DFT-HSE06 run on GaTiSi (Cmcm, #63), +0.8% uniaxial strain parallel to [010] finished: lowest optical phonon at the zone centre (negative if imaginary) = 104.6 cm⁻¹
Tersoff (force field) run on GeSi4 (I-4m2), at 1 GPa finished: lowest optical phonon at the zone centre (negative if imaginary) = 101.9 cm⁻¹
DFT-r2SCAN run on anti-Ruddlesden–Popper Ca4As2O finished: lowest optical phonon at the zone centre (negative if imaginary) = 107.2 cm⁻¹
PET-OMat-S (machine-learned potential) run on Ga5RuHf (P4/mmm, #123) finished: lowest optical phonon at the zone centre (negative if imaginary) = 86.77 cm⁻¹
DFT-HSE06 run on PtB (Cmcm), on the lattice of NiB finished: lowest optical phonon at the zone centre (negative if imaginary) = 188.8 cm⁻¹
DFT-r2SCAN run on TiNbV4 (F-43m), on the lattice of TiNbCr4 finished: lowest optical phonon at the zone centre (negative if imaginary) = 176.1 cm⁻¹
PET-OMat-S (machine-learned potential) run on Ti2InC (R3m, #160) finished: lowest optical phonon at the zone centre (negative if imaginary) = 86.50 cm⁻¹
WC run on AlZn3 (P-6m2, #187) finished: lowest optical phonon at the zone centre (negative if imaginary) = 67.31 cm⁻¹
DFT-PBEsol run on AgCa2Ba (P4/mmm, #123) finished: lowest optical phonon at the zone centre (negative if imaginary) = 41.94 cm⁻¹
BEEF-vdW run on Cs2TeN2 (R-3m, #166) finished: lowest optical phonon at the zone centre (negative if imaginary) = 52.27 cm⁻¹
DFT-PBEsol run on Co2LaB2 (I4/mmm, #139), -3% equibiaxial strain in (001) finished: lowest optical phonon at the zone centre (negative if imaginary) = 129.9 cm⁻¹, resistivity from phonons at 300 K (in the basal plane) = 21.59 μΩ cm, resistivity from phonons at 300 K (along c) = 15.56 μΩ cm, electron-phonon coupling constant λ = 0.318, electrons' mean free path at 300 K = 7.433 nm; vs lab value: unstrained Co2LaB2 (I4/mmm): resistivity 70 μΩ cm (polycrystal, 300 K, DC four-probe)
rVV10 run on Cu2VTeS3 (Cm), -0.75% biaxial strain in the (001) plane finished: lowest optical phonon at the zone centre (negative if imaginary) = 71.75 cm⁻¹
SevenNet-0 (machine-learned potential) run on InZnV4N2 (P-6m2, #187) finished: lowest optical phonon at the zone centre (negative if imaginary) = 48.71 cm⁻¹
DFT-HSE06 run on GaAl3S4Se2 (Cm, #8), in the unit cell of Al3InS4Se2 finished: lowest optical phonon at the zone centre (negative if imaginary) = 55.72 cm⁻¹
DFT-PBEsol run on GeSiO4 (C2221, #20) finished: lowest optical phonon at the zone centre (negative if imaginary) = 58.96 cm⁻¹
DFT-r2SCAN run on delta-Ni2Al3, +1.5% [0001]/[11-20] shear strain finished: lowest optical phonon at the zone centre (negative if imaginary) = 207.4 cm⁻¹